DFT results

DFT-HSE06 predicts that SrIrAlSi2 (space group I-4m2) has a computed band gap of 0.00 eV.
DFT-HSE06 predicts that Fr2TlYF6 (space group Fm-3m) has a computed band gap of 5.95 eV.
DFT-r2SCAN predicts that Co3Pt2 (space group Fdd2) has a computed band gap of 0.00 eV.
DFT-HSE06 gives FeLuRbS3 (space group P21/m, No. 11) a computed band gap of 1.91 eV.
DFT-HSE06 predicts that Pd3Ni (space group P4/mmm, No. 123) has a computed band gap of 0.00 eV.
DFT-HSE06 gives AlGaGe (space group Pnma, No. 62) a computed band gap of 0.00 eV.
DFT-r2SCAN predicts that Pt2BaGe (space group Pnma, No. 62) has a computed band gap of 0.00 eV.
DFT-HSE06 gives CrPt2Se6 (space group C2/m, No. 12) a computed band gap of 0.00 eV.
DFT-HSE06 predicts that LuAl3(BO3)4 (space group R32) has a computed band gap of 7.71 eV.
DFT-r2SCAN gives ordered Hf0.5Ti0.5PdCuAl (space group P-4m2, No. 115) a computed band gap of 0.00 eV.
r²SCAN+rVV10 gives Rb4Sc3PuTe8 (space group R-3m) a computed band gap of 0.74 eV.
DFT-HSE06 gives Co8O16TeAs2 (space group P21/c, No. 14) a computed band gap of 2.47 eV.
DFT-HSE06 gives MnBiO2Cl (space group P21/m, No. 11) a computed band gap of 3.83 eV.
DFT-HSE06 gives AgKSe2 (space group C2/c, No. 15) a computed band gap of 1.58 eV.
DFT-HSE06 predicts that LiY5Mo2O12 (space group Cm) has a computed band gap of 1.77 eV.
r²SCAN+rVV10 gives TlSe-type thallium indium disulfide a computed band gap of 1.14 eV. As measured, TlInS2 (layered, C2/c) has a band gap of 2.28 eV (fundamental absorption edge).
r²SCAN+rVV10 gives C28H24N4O14S6 (space group P-1, No. 2) a computed band gap of 2.03 eV.
DFT-HSE06 predicts that TlNi2S2 (space group I4/mmm) has a computed band gap of 0.00 eV. Experimentally, it has a band gap of 0 eV (ThCr2Si2-type tetragonal, metallic, no gap).
DFT-HSE06 gives half-Heusler BiNiDy (remark: 4f levels left out) a computed band gap of 0.31 eV.
DFT-HSE06 gives Ni3MgLi3O8 (space group P1, No. 1) a computed band gap of 2.09 eV.
DFT-HSE06 gives C8H14N4NiO8 (space group C2/c) a computed band gap of 4.68 eV.
DFT-HSE06 predicts that Zr3NiS6 (space group P-31c, No. 163) has a computed band gap of 0.00 eV.
GW (G₀W₀@r²SCAN) gives Ba2CuTaO6 (space group Fm-3m) a computed band gap of 1.66 eV.
DFT-HSE06 predicts that Pb3Xe11F58P6 (space group C2/m, No. 12) has a computed band gap of 4.41 eV.